Simulation summary

crystal, space group, theory, result, measured
CsAuF6, R-3, hybrid DFT (HSE06), calculated direct band gap 4.57 eV, -
rhombohedral Hf2LaO6Rb, "R3, rhombohedral", HSEsol, calculated direct band gap 5.60 eV; D_calc 8.20 g/cm3, -
tetragonal AlHg2KTe4, "I-42d, tetragonal", DFT (PBE), calculated direct band gap 1.72 eV, -
In3GaBr4, Pmma, hybrid DFT (HSE06), calculated direct band gap 1.63 eV, -
cubic As4Pt3Zr3, "I-43d, cubic", hybrid DFT (HSE06), calculated direct band gap 1.74 eV, -
tetragonal TiF3 (titanium trifluoride), "I4_1/a, tetragonal", r²SCAN+U, calculated direct band gap 1.84 eV, -
Pb2PtI6, P21/c, hybrid DFT (HSE06), calculated direct band gap 2.62 eV, -
BiMnO3, R-3, r²SCAN+U, calculated direct band gap 0.83 eV, "BiMnO3 (monoclinic distorted perovskite, C2/c): band gap = 0.9 eV (powder, soft X-ray emission and absorption)"
rhombohedral F6MnPt, "R-3, rhombohedral", hybrid DFT (HSE06), calculated direct band gap 3.78 eV; D_calc 5.29 g/cm3, "density = 5.64 g/cm³ (LiSbF6 type, powder)"
orthorhombic AlCsI2Se, "Immm, orthorhombic", hybrid DFT (HSE06), calculated direct band gap 3.91 eV, -
orthorhombic ordered Zr0.5Ti0.5Br2, "Pmn2_1, orthorhombic", hybrid DFT (HSE06), calculated direct band gap 0.87 eV, -
cubic CrCs2F6Tl, "Fm-3m, cubic", r²SCAN+U, calculated direct band gap 4.11 eV, -
tetragonal bismuth oxybromide, -, hybrid DFT (HSE06), calculated direct band gap 3.42 eV, "smallest direct gap = 3.0 eV (293 K, optical absorption)"
(ClOF3)2(Cl2), P-1, hybrid DFT (HSE06), calculated direct band gap 3.69 eV, -
orthorhombic LiTcO4 (lithium pertechnetate), "Cmcm, orthorhombic", DFT (PBE), calculated direct band gap 3.24 eV, -
orthorhombic AlLi6Sb3, "Imm2, orthorhombic", hybrid DFT (HSE06), calculated direct band gap 1.04 eV, -
cubic AgF6FeRb2, "Fm-3m, cubic", hybrid DFT (HSE06), calculated direct band gap 3.77 eV; D_calc 4.44 g/cm3, -
rhombohedral CoHf2SbTe2, "R3m, rhombohedral", hybrid DFT (HSE06), calculated direct band gap 0.92 eV, -
tetragonal CaCl4Cs2, "I4/mmm, tetragonal", HSEsol, calculated direct band gap 6.52 eV; D_calc 3.07 g/cm3; energy relative to competing phases 0 meV per atom, -
tetragonal ordered RbI0.8Br0.2, "I4/m, tetragonal", hybrid DFT (HSE06), calculated direct band gap 4.95 eV, -
triclinic CrFeO7V, "P-1, triclinic", r²SCAN+U, calculated direct band gap 2.31 eV, -
trigonal CdBr2 (cadmium bromide), "P-3m1, trigonal", HSEsol, calculated direct band gap 4.17 eV; D_calc 5.01 g/cm3, "CdBr2 (C19, R-3m): density = 5.192 g/cm³; CdBr2 (R-3m): band gap = 4.47 eV"
monoclinic Ba3Cu2Rb2S10Sb2, "C2/m, monoclinic", hybrid DFT (HSE06), calculated direct band gap 2.37 eV, -
rhombohedral Li3SbSe3, "R3c, rhombohedral", hybrid DFT (HSE06), calculated direct band gap 2.91 eV, -